First-principles data

- orthorhombic AlB7N8 in Pmm2: optB88-vdW (remark: doubtful) hole conductivity effective mass (directional harmonic mean) 1.274 m_e
- monoclinic ordered Cd0.75Zn0.25S in Pm, (001) plane strained biaxially by +1%, remaining dimensions unchanged: GGA-PBEsol hole conductivity effective mass (directional harmonic mean) 0.312 m_e, E_strained − E_unstrained 1.673 meV per atom, direction-averaged in-plane stress σip (positive for tension) 1.419 GPa
- monoclinic ordered In0.75Al0.25N in Pm: GGA-PBE (remark: doubtful: the gap is so narrow that the bands may be inverted) hole conductivity effective mass (directional harmonic mean) 0.138 m_e
- tetragonal scandium tantalate (ScTaO4) in I-4m2, uniaxial strain ∥ [100]: -1.5%: GGA-PBEsol hole conductivity effective mass (directional harmonic mean) 1.780 m_e, E_strained − E_unstrained 3.055 meV per atom, uniaxial stress σ (positive in tension) -4.785 GPa
- K2NaCl3 in I4/mmm, -3% biaxial strain in the (001) plane, other dimensions held: PBE+D3(BJ) hole conductivity effective mass (directional harmonic mean) 1.718 m_e, E_strained − E_unstrained 10.73 meV per atom, direction-averaged in-plane stress σip (positive for tension) -2.054 GPa
- rhombohedral Cu3AsSe3 in R3c: r²SCAN hole conductivity effective mass (directional harmonic mean) 0.851 m_e
- Mo4S4SeTe3 in Cm, -1.6% biaxial strain in the (100) plane: PBE+D3(BJ) (remark: doubtful: the gap is so narrow that the bands may be inverted) hole conductivity effective mass (directional harmonic mean) 1.217 m_e
- rhombohedral La2BiAlO6 in R-3: WC hole conductivity effective mass (directional harmonic mean) 2.010 m_e
- GaB3N3P in P3m1, on the lattice of AlB3N3P: PBE+D3(BJ) hole conductivity effective mass (directional harmonic mean) 0.567 m_e
- monoclinic BaCa7Zn4S12 in Pm: GGA-PBE hole conductivity effective mass (directional harmonic mean) 0.732 m_e
- orthorhombic Ag5PS4Cl2 in Amm2: revPBE (remark: doubtful) hole conductivity effective mass (directional harmonic mean) 1.405 m_e
- BiSbSeTe2, free-standing 2D crystal, uniaxial strain of +3% in the sheet plane, transverse to the shortest primitive vector: r²SCAN hole conductivity effective mass (directional harmonic mean) 0.446 m_e, E_strained − E_unstrained 5.556 meV per atom, uniaxial stress (tension positive) 1.892 N/m
- rhombohedral Mg2HfSiO6 in R3: r2SCAN+D3(BJ) (remark: doubtful) hole conductivity effective mass (directional harmonic mean) 2.667 m_e
- Al4TeSe2S, free-standing 2D crystal, uniaxial strain of +2% in the sheet plane, transverse to the shortest primitive vector: PBEsol+D3 hole conductivity effective mass (directional harmonic mean) 0.230 m_e, E_strained − E_unstrained 2.294 meV per atom, uniaxial stress (tension positive) 1.297 N/m
- orthorhombic Sn2ZrSiO6 in Amm2, keeping the Ge2ZrSiO6 lattice: r2SCAN+rVV10 hole conductivity effective mass (directional harmonic mean) 0.454 m_e
- trigonal HfGeSi2O8 in P3m1, at a pressure of 3 GPa: GGA-PBEsol hole conductivity effective mass (directional harmonic mean) 1.710 m_e
- NaCl-type barium sulfide, (001) plane strained biaxially by +1.5%, remaining dimensions unchanged: GGA-PBE hole conductivity effective mass (directional harmonic mean) 0.598 m_e
- monoclinic ordered GeS0.25Se0.75 in Pm, uniaxial strain ∥ [001]: +1%: rev-vdW-DF2 (remark: doubtful) hole conductivity effective mass (directional harmonic mean) 0.554 m_e
- monoclinic Sn2GeSi3N8 in Pm, biaxially strained by -3% in the (001) plane: GGA-PBEsol (remark: doubtful) hole conductivity effective mass (directional harmonic mean) 3.219 m_e
- beta-tin selenide: rev-vdW-DF2 (remark: doubtful: the gap is so narrow that the bands may be inverted) hole conductivity effective mass (directional harmonic mean) 0.073 m_e [measured: SnSe (orthorhombic Pnma (layered, black-phosphorus-like)): hole mass 0.2 m_e (Shubnikov-de Haas oscillations)]
- monoclinic SnGe3Se3Te in Pm: DFT-LDA hole conductivity effective mass (directional harmonic mean) 0.309 m_e
- tetragonal RbMg2AsSe in I-4m2, keeping the RbCd2AsSe lattice: r2SCAN+D3(BJ) (remark: doubtful) hole conductivity effective mass (directional harmonic mean) 1.093 m_e
- LuYAl2O6 in R32, at 6 GPa: MS2 hole conductivity effective mass (directional harmonic mean) 0.908 m_e
- orthorhombic Li3PS2Se2 in Fmm2, uniaxial strain ∥ [001]: -3%: GGA-PBE hole conductivity effective mass (directional harmonic mean) 1.212 m_e, E_strained − E_unstrained 0.595 meV per atom, uniaxial stress σ (positive in tension) -0.316 GPa
- orthorhombic B3NP2 in Imm2: GFN1-xTB (tight binding) hole conductivity effective mass (directional harmonic mean) 0.318 m_e, Hill-averaged shear modulus GH 169.3 GPa, polycrystalline Young's modulus (Hill) 399.4 GPa, Poisson's ratio (Hill) 0.180, empirical-model Hv 25.56 GPa
- BaPbTi2O6 in P4/mmm: GGA-PBE (remark: doubtful) hole conductivity effective mass (directional harmonic mean) 1.524 m_e
- YScBN3 in Imm2: GGA-PBEsol (remark: doubtful) hole conductivity effective mass (directional harmonic mean) 1.173 m_e
- tetragonal KSrZrNbO6 in P4/nmm, biaxially strained by +2.25% in the (001) plane: GGA-PBEsol (remark: doubtful) hole conductivity effective mass (directional harmonic mean) 1.627 m_e
- tetragonal SrCaTi2O6 in I4mm: r²SCAN (remark: doubtful) hole conductivity effective mass (directional harmonic mean) 1.227 m_e
- orthorhombic Sc2TaNbO8 in Immm: r²SCAN hole conductivity effective mass (directional harmonic mean) 2.060 m_e
- tetragonal BaSrZr2O6 in P4/mmm, biaxially strained by +2.4% in the (001) plane: r²SCAN (remark: doubtful) hole conductivity effective mass (directional harmonic mean) 1.331 m_e
- rhombohedral GeSnSeTe in R3m: WC hole conductivity effective mass (directional harmonic mean) 0.129 m_e